DFT results

| Crystal | Symmetry | Case | Functional | Result | measured |
|---|---|---|---|---|---|
| BGaP2 | P-4m2 | - | PBE | elastic stiffness c13 64.58 GPa; elastic stiffness c33 216.9 GPa; elastic stiffness c44 97.62 GPa; VRH Poisson's ratio 0.199; empirically predicted hardness HV 12.38 GPa; longitudinal wave velocity of the polycrystalline aggregate 7.657 km s⁻¹ | - |
| AlO3Y | P3m1 | - | PBEsol | elastic stiffness c13 64.74 GPa; elastic stiffness c33 77.64 GPa; elastic stiffness c44 56.11 GPa; VRH Poisson's ratio 0.348; longitudinal wave velocity of the polycrystalline aggregate 5.654 km s⁻¹; aggregate shear-wave velocity VS 2.729 km s⁻¹ | AlO3Y (perovskite structure, Pnma): longitudinal speed of sound 8.12 km/s (polycrystal), transverse speed of sound 4.57 km/s (polycrystal) |
| H4Li2Ni | I4/mmm | fixed Li2PdH4 cell | PBEsol | elastic stiffness c13 -1.88 GPa; elastic stiffness c33 58.00 GPa; elastic stiffness c44 5.38 GPa; VRH Poisson's ratio 0.235 | - |
| ordered AlSe0.75S0.25 | P3m1 | - | PBE+D3(BJ) | elastic stiffness c13 9.75 GPa; elastic stiffness c33 35.78 GPa; elastic stiffness c44 9.02 GPa | - |
| ordered InCl0.5Br0.5 | P4/mmm | - | WC | elastic stiffness c13 25.11 GPa; elastic stiffness c33 43.81 GPa; elastic stiffness c44 10.75 GPa; VRH Poisson's ratio 0.353; longitudinal wave velocity of the polycrystalline aggregate 2.955 km s⁻¹; aggregate shear-wave velocity VS 1.409 km s⁻¹ | - |
| wurtzite CdSe | P63mc | - | PBEsol | elastic stiffness c13 38.21 GPa; elastic stiffness c33 83.75 GPa; elastic stiffness c44 13.04 GPa; VRH Poisson's ratio 0.369; longitudinal wave velocity of the polycrystalline aggregate 3.588 km s⁻¹; aggregate shear-wave velocity VS 1.635 km s⁻¹ | C13 39.3 GPa (hexagonal, single crystal, constant electric field), C33 83.6 GPa (single crystal, 298 K), C44 13.4 GPa (hexagonal, single crystal, 298 K), Poisson's ratio 0.37, longitudinal speed of sound 3.63 km/s, transverse speed of sound 1.622 km/s (polycrystal, 295 K, ultrasonic pulse-echo) |
| Mg3P2 | P-3m1 | - | PBEsol | elastic stiffness c13 33.22 GPa; elastic stiffness c33 104.0 GPa; elastic stiffness c44 33.14 GPa; VRH Poisson's ratio 0.297; longitudinal wave velocity of the polycrystalline aggregate 6.696 km s⁻¹; aggregate shear-wave velocity VS 3.596 km s⁻¹ | - |
| ordered AlTe0.5Se0.5 | R3m | - | LDA | elastic stiffness c13 11.25 GPa; elastic stiffness c33 31.04 GPa; elastic stiffness c44 8.08 GPa; VRH Poisson's ratio 0.256 | - |
| ordered AlSb0.5As0.5 | P-4m2 | - | PBEsol | elastic stiffness c13 43.24 GPa; elastic stiffness c33 88.62 GPa; elastic stiffness c44 41.37 GPa; VRH Poisson's ratio 0.264; empirically predicted hardness HV 4.956 GPa; longitudinal wave velocity of the polycrystalline aggregate 5.121 km s⁻¹ | - |
| NiAs-type AuSn | - | - | PBE | elastic stiffness c13 53.38 GPa; elastic stiffness c33 136.8 GPa; elastic stiffness c44 24.62 GPa | - |
| ordered Hg0.5Mg0.5S | P3m1 | - | PBEsol | elastic stiffness c13 42.43 GPa; elastic stiffness c33 88.82 GPa; elastic stiffness c44 13.70 GPa | - |
| CTaW | P3m1 | - | PBEsol | elastic stiffness c13 195.5 GPa; elastic stiffness c33 548.8 GPa; elastic stiffness c44 157.8 GPa; VRH Poisson's ratio 0.260; longitudinal wave velocity of the polycrystalline aggregate 5.734 km s⁻¹; aggregate shear-wave velocity VS 3.264 km s⁻¹ | - |